Calculated properties

Calculations on a neutral W monovacancy (V_{W}) in O4 Ru1 W1 (#113) (vs. pure elements, 24 atoms/cell) with vdW-DF2 (remark: doubtful: it includes the strain energy of another functional's geometry) yield an E_f of 4.79 eV.

Calculations on Pb replacing Bi (Pb_{Bi}) in rhombohedral bismuth ferrite (#161) (1 out of 6) with DFT (PBE) yield a total magnetic moment per cell of 1.003 μB and a largest atomic spin magnetic moment of 3.697 μB.

Calculations on a sheet of MnS2 (P-1) (1 layer) with PBE+D3(BJ) yield an ionisation energy of 5.82 eV.

With PW91, we obtain for O replacing N (O_{N}) (site 1 of 2) in Ga1 N3 Sc2 (#71) (1 out of 15) (remark: doubtful: it includes the strain energy of another functional's geometry) a ΔE_sub of -2.29 eV.

Calculations on Ge3 Mo2 Nb2 Si5 (#38) with r2SCAN meta-GGA yield a DOS within ~0.4 eV of E_F of 0.283 states/eV per atom.

With DFT (PBE), we obtain for a (0001)-oriented film of tellurium (t ≈ 14 Å, outermost Te atoms replaced with Se) a work function φ of 5.13 eV.

With DFT (PBEsol), we obtain for an Al1 Au1 Te2(11-20) slab (#156) (4.4 Å slab) an electron affinity of 3.66 eV.

With PET-OMat-S (machine-learned potential), we obtain for Al6 B1 Ga1 N8 (#216) a ΔE_f of -1.16 eV per atom.

With r2SCAN meta-GGA, we obtain for Ga substituting for Fe (site 2 of 2) in FeCoSi (P-3m1) (under -1.2% of biaxial strain in the (0001) plane (on the ordered crystal's own axes), 25% Ga) a DOS within ~0.4 eV of E_F of 0.370 states/eV per atom, a spin polarization near the Fermi level of 31.54 %, a total magnetic moment per cell of 8.014 μB and a largest atomic spin magnetic moment of 2.962 μB.

With DFT (PBEsol), we obtain for the (101) surface of ZnGa2S4 (I-42m) (13.9 Å film) an ionisation energy of 6.28 eV.

Calculations on Pd replacing Ni (Pd_{Ni}) in L10 CuNi (#123) (1 out of 16) with DFT (PBE) (remark: doubtful) yield a DOS within ~0.4 eV of E_F of 1.087 states/eV per atom.

Calculations on a neutral Al-on-Sb antisite defect (Al_{Sb}) in Al4 As2 P1 Sb1 (#160) (vs. pure elements, 32 atoms/cell) with DFT (PBE) (remark: doubtful: it includes the strain energy of another functional's geometry) yield an E_f of 1.59 eV.

Calculations on a freestanding sheet of Hf1 Se1 Te1 (#156) (1 monolayer) with rev-vdW-DF2 yield a cleavage energy E_cl of 0.36 J/m².

With DFT (PBEsol), we obtain for WHfTi2O8 (P2) a mean nearest-neighbour (NN) distance of titanium for a coordination number of 6 of 1.986 Å and a mean nearest-neighbour (NN) distance of hafnium for a coordination number of 6 of 2.062 Å.

With PBE0, we obtain for P replacing Se (P_{Se}) (site 2 of 3) in Ga1 In3 S1 Se3 (#156) (1 out of 12) a calculated largest energy gap near the Fermi level of 0.626 eV and a calculated occupied-unoccupied gap of 0.000 eV.

Calculations on the (001) surface of MnP-type PdSi (Pnma) (9.1 Å film) with DFT (PBEsol) yield a mean NN distance of 2.416 Å, a height difference between the highest and lowest nuclei in the film of 8.015 Å and a min. internuclear distance of 2.397 Å.

With PBE0@PBE, we obtain for ordered Cd0.5Zn0.5Cl2 (#10) a calculated minimum direct band gap of 5.812 eV.

With DFT-LDA, we obtain for Cl replacing S (Cl_{S}) in 2H-molybdenum disulphide (#194) (doped at 1 in 16, biaxially strained by +1.5% in the (0001) plane) (remark: doubtful: it includes the strain energy of another functional's geometry) a ΔE_sub of 0.97 eV.

Calculations on a Ge1 Ni1 Pd1(001) slab (#129) (12.6 Å slab) with WC (remark: doubtful: it includes the strain energy of another functional's geometry) yield a surface energy per unit area of 1.35 J/m².

With r2SCAN+D3(BJ)-ATM, we obtain for diamond (carbon) a cell volume per atom of 5.6 Å³ per atom. As measured, it has a volume of 5.67 Å³/atom (323 K, diffraction).

With PET-OMAD-S+D3(BJ) (machine-learned potential), we obtain for an ordered Sc0.6Ga0.4N(100) slab (#12) (9.0 Å slab) a surface energy per unit area of 3.31 J/m².

Calculations on a freestanding sheet of boron nitride (#187) (thickness of 4 layers) with HSE06 hybrid DFT (remark: doubtful) yield an ionisation energy of 6.68 eV.

With PBE+D3(BJ), we obtain for AlInPSb (Cm) (remark: doubtful: it includes the strain energy of another functional's geometry) a ΔE_f of -0.17 eV per atom.

Calculations on Ta substituting for V in C15 HfV2 (Fd-3m) (1 in 16) with DFT (PBE) yield a ΔE_sub of -0.06 eV.